- hexagonal CrNiAs (space group P-62m, no. 189), -0.75% uniaxial strain along [11-20]: LDA density of electronic states g(E) within roughly 0.2 eV on either side of the Fermi level 0.937 states/eV per atom, spin polarisation in the vicinity of the Fermi level -16.06 %, maximum site-projected spin moment 1.252 Bohr magnetons, E(ε) − E(0) 0.458 meV per atom, uniaxial normal stress (compression negative) -1.604 GPa; vs experiment: unstrained CrNiAs (P-62m): ordered moment 1.25 μB (powder, for Cr, neutron diffraction)
- rhombohedral SnCdTe2 (space group R3m, no. 160): HSE06@PBE (remark: doubtful: the step to a band edge, which was taken from another method's bands, may not hold here) theoretical minimum direct band gap 0.398 eV